DFT results

## MnSiN2 [No. 33]
GGA-PBE results
a-axis length: 5.234 Å
cell parameter along the b axis: 6.427 Å
cell length c: 5.115 Å
mass density: 4.287 g/cc
nearest-neighbor distance averaged over all atoms: 1.835 Å
shortest bond length from Mn to its first coordination sphere: 2.081 Å
lab value: a = 5.266, b = 6.519, c = 5.073 Å (orthorhombic wurtzite-derived (beta-NaFeO2 type), 295 K, Pna21 setting, synchrotron powder XRD, on the paper's own axes), density = 4.22 g/cm³ (β-NaFeO2 type, directly measured, not X-ray)

## Ti4CoNi3Si4 [No. 6], under biaxial strain of +2% in the (001) plane
MACE-MPA-0 (machine-learned potential) results
strain energy Es: 8.153 meV per atom
avg. in-plane stress (+ = tension): 4.824 GPa

## LiAg5Pb2 [No. 6]
GGA-PBEsol results
density of states within about 0.2 eV of the Fermi energy: 0.271 states/eV per atom

## Ga2PAs [Cm], -0.8% uniaxial strain along [001]
GGA-PBEsol results
longest Ga–X distance (X = first-shell neighbor): 2.447 Å
mean transverse normal strain: 0.219 %

## GeSb2Se2Te2, freestanding sheet
HSEsol results
remark: doubtful
valence band maximum below the vacuum level: 6.24 eV

## Sb2Te3 [No. 166]
LDA results
B0: 47 GPa
lab value: bulk modulus = 40 GPa (equation of state with B' = 4.0)

## BaSrTi2O6 [No. 225]
GGA-PBEsol results
V/N: 12.2 Å³ per atom

## CuFeCl4, freestanding sheet, under an in-plane biaxial strain of +1%
GGA-PBEsol results
vacuum work function: 6.13 eV

## Pb2ZrTiO6 [No. 123]
MACE-MPA-0 (machine-learned potential) results
B0: 166 GPa
lab value: PbZr0.5Ti0.5O3 (alloy): bulk modulus = 76 GPa (ceramic, sample possibly porous)

## zinc-blende SiGe, at 4 GPa
LDA results
theoretical Eg^dir: 2.165 eV

## Ba2CaTi3O9 [Cmm2]
rigid-ion Morse (force field) results
remark: doubtful
V/N: 12.4 Å³ per atom

## GaBP2 [No. 156], +1.6% biaxial strain parallel to (0001), zero out-of-plane strain
GLLB-SC results
direction-averaged hole mass mh (harmonic mean): 0.332 m0

## PtGeSeTe [P4/mmm]
r²SCAN results
E_form: -0.10 eV per atom

## chalcopyrite CuGaSe2 [No. 122], at 3 GPa
PET-OMat-S (machine-learned potential) results
V/N: 21.6 Å³ per atom
lab value: CuGaSe2 (I-42d) at ambient pressure: volume = 21.76 Å³/atom (293 K, diffraction)

## In2AsSb [No. 115]
MACE-MPA-0 (machine-learned potential) results
E_form: -0.17 eV per atom

## TiV4Si3 [No. 140], under biaxial strain of +1.5% in the (001) plane
r²SCAN results
remark: doubtful: the average over energy may be far from the value at the Fermi level itself, and can even change the other way
density of states within about 0.4 eV of the Fermi energy: 0.747 states/eV per atom

## GeSi2O6 [No. 21], at 3 GPa
GGA-PBE results
remark: doubtful
direction-averaged hole mass mh (harmonic mean): 2.890 m0

## Ga2AlN3 [No. 156], +2.4% strain along the [0001] axis, no transverse cell relaxation
GGA-PBEsol results
remark: without LO-TO splitting
maximum zone-center phonon frequency (no LO-TO splitting): 712 1/cm

## ZnGeN2 [No. 160]
GGA-PBE results
V/N: 12.1 Å³ per atom
lab value: ZnGeN2 (Pna21): volume = 11.40 Å³/atom (diffraction)

## Sn3N4 [No. 159]
r²SCAN results
remark: doubtful
direction-averaged hole mass mh (harmonic mean): 1.506 m0

## erlichmanite (OsS2)
PET-MAD-S 1.6 (machine-learned potential) results
isotropic aggregate VP: 6.161 km s⁻¹
transverse wave speed cT in a polycrystalline solid: 3.793 km s⁻¹
Debye temperature ΘD from the average sound velocity: 505.7 K

## high quartz (SiO2), +1.5% biaxial strain parallel to (10-10), zero out-of-plane strain
PBE+D3(BJ) results
theoretical Eg^dir: 5.606 eV
lab value: unstrained SiO2 (P42/mnm): optical gap = 8.75 eV (single crystal, 290 K, optical absorption threshold)

## WMoN2 [No. 194], uniaxial [1-100] strain of +1%
GGA-PBEsol results
a-axis length: 2.848 Å
cell length c: 11.39 Å
mass density: 12.86 g/cc
nearest-neighbor distance averaged over all atoms: 2.157 Å
shortest bond length from W to its first coordination sphere: 2.195 Å
longest W–X distance (X = first-shell neighbor): 2.197 Å

## wurtzite InP [P63mc], +1% uniaxial strain along [0001]
r²SCAN+D4 results
remark: without LO-TO splitting
maximum zone-center phonon frequency (no LO-TO splitting): 332 1/cm
lab value: unstrained InP (zinc blende, F-43m): highest zone-centre phonon = 302 cm⁻¹ (confocal micro-Raman)

## GaAl5P3As3 [No. 156]
GFN1-xTB (tight binding) results
V/N: 21.7 Å³ per atom

## ScInCS [No. 156]
PBE+D3(BJ) results
remark: doubtful
direction-averaged hole mass mh (harmonic mean): 0.372 m0

## MoReTe4 [No. 187], at 2 GPa
HSE06 results
magnetic moment per atom: 0.17 μB/atom

## HfSnO4 [No. 115]
PBE0@PBE results
theoretical Eg^dir: 4.120 eV

## Cs4PtPd [No. 166]
GGA-PBEsol results
electron effective mass: 0.52 m0

## NbWCN [No. 156], under biaxial strain of -1.2% in the (0001) plane
PET-OMAD-S (machine-learned potential) results
V/N: 10.5 Å³ per atom

## AuCuSn2 [Pmma]
GGA-PBEsol results
a-axis length: 5.353 Å
cell parameter along the b axis: 4.208 Å
cell length c: 7.295 Å
mass density: 10.06 g/cc
nearest-neighbor distance averaged over all atoms: 2.675 Å

## SnGeBi2S5 [No. 160]
LDA results
V/N: 23.7 Å³ per atom